a RbMgCrBr6(11-20) slab in P312 (10.0 Å thin film) was studied in HISS, where its largest atomic spin magnetic moment equals 3.051 Bohr magnetons. Within HSE12s, BaMgAg in Pnma is found to have an average DOS within approximately ±0.4 eV of the Fermi level of 0.612 states/eV per atom. Within LAK, a neutral Hf vacancy in SrHfB2C2 in P-3m1 (simulation box of 24 atoms) is found to have an average DOS within approximately ±0.4 eV of the Fermi level of 0.177 states/eV per atom. Neutral Ca on the Ba site in BaCaMnTe3 in Cmcm (simulation box of 36 atoms) was studied in PBEsol+DMFT (remark: not the ground state), where its largest lasting magnetic moment of any d shell in the paramagnetic regime equals 4.793 Bohr magnetons and its largest equal-time local magnetic moment of any d shell equals 4.816 Bohr magnetons. Within PBEsol, H substituting for O (site 2 of 4) in Ba4Ti3O10 in Fmm2 (1 in 20) (remark: doubtful) is found to have a M_tot per cell of 0.269 Bohr magnetons and a largest atomic spin magnetic moment of 0.049 Bohr magnetons. Within PET-OMat-S (machine-learned potential), an AuAg4In(11-20) slab in P3m1 (5.9 Å thin film) is found to have an E_surf of 0.62 J/m². Within r²SCAN, a neutral In vacancy (site 1 of 2) in Ag12CuIn3 in P4/mmm (relative to the pure elements, supercell of 32 atoms) (remark: doubtful) is found to have a formation energy of 0.81 eV. A neutral Y vacancy in Y2ZrO5 in C2/c (32-atom cell, from the pure elements) was studied in WC (remark: doubtful: it includes the strain energy of another functional's geometry), where its formation energy equals 13.25 eV. Within r²SCAN, AlGa4Sb3Se3 in Pmm2 (remark: doubtful) is found to have an electron band mass of 0.13 m₀. A film, in (010) orientation, of Pt5Ni (approximately 12 Å thick, with Pd on the outermost Pt sites) was studied in vdW-DF2, where its workfunction equals 5.45 eV. Within HSE06, a Cs2Rb2OAt2(100) slab in I4/mmm (11.3 Å thin film) is found to have an E_surf of 0.14 J/m². Within HSE06, a neutral S-on-Te antisite (site 4 of 4) in a sheet of Ga6Te4SeS (60-atom cell) (remark: doubtful) is found to have an electron affinity (EA) of 3.53 eV. Within LDA, the (110) surface of InGa2Al2N5 in I4mm (4.3 Å film) is found to have an ionisation energy of 4.67 eV. InBNP in Cm was studied in OFR2 (remark: doubtful: it includes the strain energy of another functional's geometry), where its ΔHf equals 0.06 eV atom⁻¹. Hf2RuGe2 in P4/mbm was studied in SevenNet-0 (machine-learned potential), where its B0 equals 173 GPa. A neutral P-on-In antisite (site 1 of 3) in InAlP2 in Cm (36-atom cell) was studied in r2SCAN+D3(BJ), where its theoretical width of the largest electronic gap close to EF equals 0.805 eV and its theoretical gap between the highest occupied and lowest unoccupied levels equals 0.667 eV. Experimentally, In0.5Al0.5P (zincblende random alloy, F-43m) has a smallest direct gap of 2.6 eV (film, low-temperature optical absorption). Within HSE06, Li3MgW2Pd18 in I4mm is found to have a cell volume per atom of 14.8 Å^3/atom. Within vdW-DF, a nanosheet of CoCrS2Br2 in P2_1/m (1 ML) is found to have a largest atomic spin magnetic moment of 2.842 Bohr magnetons. A Se dopant on a Pb site in tetragonal PbTiO3 (1/6 substitution) was studied in HSE06 (remark: doubtful), where its theoretical width of the largest electronic gap close to EF equals 1.816 eV. a MnFeSi2(100) slab in P2_1 (13.3 Å thin film) was studied in vdW-DF2 (remark: doubtful: it includes the strain energy of another functional's geometry), where its E_surf equals 1.54 J/m². Neutral Te on the Ge site (site 2 of 4) in Sn4Ge4SeTe7 in P1 (simulation box of 32 atoms) was studied in HSE06, where its theoretical width of the largest electronic gap close to EF equals 0.345 eV and its theoretical gap between the highest occupied and lowest unoccupied levels equals 0.345 eV. Bi substituting for Ta (site 1 of 2) in 4Hc-TaSe2 in P63mc (1 in 12) was studied in r2SCAN+rVV10, where its average DOS within approximately ±0.4 eV of the Fermi level equals 0.601 states/eV per atom. Within PBEsol, a Cr dopant on a Si site in wurtz-stannite Cu2ZnSiS4 (1/4 substitution) is found to have a M_tot per cell of 2 Bohr magnetons and a largest atomic spin magnetic moment of 1.880 Bohr magnetons. Within PBEsol, neutral Sn on the Ge site (next to 1 Si and 3 Sn) in ordered Sn0.2Ge0.6Si0.2 in P1 (simulation box of 30 atoms) is found to have an average DOS within approximately ±0.4 eV of the Fermi level of 0.096 states/eV per atom.